stishovite (silicon(IV) oxide) in #136, (100)-oriented surface, 6.4 Å film; optB88-vdW; theoretical bandgap: 4.35 eV; vs measured: bulk SiO2 (P42/mnm): optical gap = 8.75 eV (single crystal, 290 K, optical absorption threshold)
monoclinic NbWSi$_4$ (niobium tungsten silicide) in #12, (100)-oriented surface, 8.0 Å film; r2SCAN meta-GGA (remark: doubtful: it includes the strain energy of another functional's geometry); surface formation energy: 2.15 J m⁻²
tetragonal Al$_2$PN in #115; r2SCAN meta-GGA; DOS within ~0.4 eV of E$_F$: 0.055 states/eV per atom
orthorhombic ordered Sn$_{0.5}$Si$_{0.5}$O$_2$ in #65, neutral vacant Si site, under +1.5% of biaxial strain in the (001) plane ({001} on the underlying tetragonal axes), 24-atom cell, from the pure elements; SevenNet-0+D3(BJ) (machine-learned potential); E$_f$: 13.40 eV
Si2P2S in Cmc21, neutral P vacancy, 30-atom cell; PBE0@PBE (remark: doubtful); theoretical largest eigenvalue gap in the neighborhood of the Fermi level: 1.407 eV
L12 Fe3Pt in Pm-3m, Pb substituting for Pt, 1 in 8; PET-OMat-S (machine-learned potential); substitutional energy: 2.24 eV
InGaSe2 in I4/mcm; PET-OMAD-S (machine-learned potential); atomic volume: 24.6 A^3/atom
L12 PtCu$_3$, neutral Cu-on-Pt antisite, 32-atom cell, Cu-rich; PET-OMat-S (machine-learned potential); E$_f$: -0.04 eV
monoclinic ordered Cd$_{0.375}$Zn$_{0.625}$S$_{0.625}$Se$_{0.375}$ in #8; DFT (PBE); mean Zn–neighbor distance (4 nearest neighbors): 2.428 angstrom
ordered Sb$_2$Se$_{0.5}$Te$_{2.5}$, neutral vacant Te site (site 1 of 3) in a sheet, 20-atom cell; HSE06@PBE (remark: doubtful); ionization potential: 4.66 eV
orthorhombic ordered W$_{0.75}$Mo$_{0.25}$ in #65, neutral vacant Mo site, 36-atom cell; DFT (PBE); DOS within ~0.4 eV of E$_F$: 0.533 states/eV per atom
Ge3H, sheet; MS2; theoretical bandgap: 0.82 eV